DFT results

LuAP [#161] was studied in r2SCAN, where its lowest optical-branch frequency at the BZ center (negative for an imaginary mode) equals 105.6 cm-1.

Sc4GaAs5 [#44] was studied in OFR2, where its computed bandgap energy equals 1.32 eV.

Cd2MnTe3 [P63mc] was studied in MACE-MPA-0 (machine-learned potential) (remark: not the ground state; without LO-TO splitting), where its highest phonon wavenumber at q = 0 (without LO–TO splitting) equals 173 cm-1.

In2PSb [#122] was studied in PBEsol, where its lowest optical-branch frequency at the BZ center (negative for an imaginary mode) equals 45.49 cm-1, its directionally averaged lattice thermal conductivity κL at 300 K equals 11.75 W/m·K, its lattice contribution to the thermal conductivity normal to the c axis at 300 K equals 11.89 W/m·K, its κL along the c axis at 300 K equals 11.47 W/m·K and its mean phonon thermal conductivity κph at 300 K, excluding phonon-isotope scattering equals 11.79 W/m·K.

As measured, unstrained BaSi2 (P-3m1) has a volume of 25.20 Å³/atom (diffraction). Within HSE06, trigonal BaSi2 [P-3m1] (+1.5% biaxial strain in the (10-10) plane) is found to have a volume per atom of 26.0 Å^3/atom.

Within HSE06, LaLuPS [#160] is found to have an electronic DOS in a window of about ±0.2 eV centered on the Fermi energy of 0.292 states/eV per atom and an average electron speed at the Fermi level of 7.627 10⁵ m/s.

Sn3HfO8 [#65] was studied in BLYP, where its computed smallest valence-to-conduction band gap at the same k-point equals 1.408 eV.

Within PET-OMat-S (machine-learned potential), PbCdSnS3 [P3m1] is found to have a volume per atom of 24.2 Å^3/atom.

Within PBEsol, Y2In2GaN5 [R-3m] is found to have a bulk elastic modulus of 178 GPa.

hexagonal Pd2Ge [#189] was studied in rev-vdW-DF2, where its volume per atom equals 15.1 Å^3/atom.

Experimentally, CdTe (F-43m) has a band gap of 1.45 eV (298 K). Within PBEsol+D3, zinc-blende CdTe [F-43m] is found to have a computed smallest valence-to-conduction band gap at the same k-point of 0.820 eV.

Within r2SCAN, Ga4AlAs3N2 [#5] (external pressure of 8 GPa) is found to have a volume per atom of 16.1 Å^3/atom.

Cs2Na2MgZnO4 [#5] was studied in LDA, where its CBM effective mass equals 0.32 m₀.

Within HSE06, Ba2Zn2AsSbF2 [P4mm] (-0.5% uniaxial strain along [100]) is found to have a computed bandgap energy of 0.56 eV.

Within r2SCAN, HfAlC2 [#123] (uniaxial strain ∥ [001]: +1.2%) is found to have a lowest optical-branch frequency at the BZ center (negative for an imaginary mode) of 169.7 cm-1.

Within r2SCAN, Al2PAsO8 [#65] is found to have a density ρ of 4.696 g cm⁻³, a mean nearest-neighbour distance of 1.753 Å, a lattice parameter a of 5.890 Å, a lattice parameter b of 6.264 Å, a cell parameter along the c axis of 5.517 Å and a mean bond length between the As site and its 6 nearest neighbours of 1.833 Å.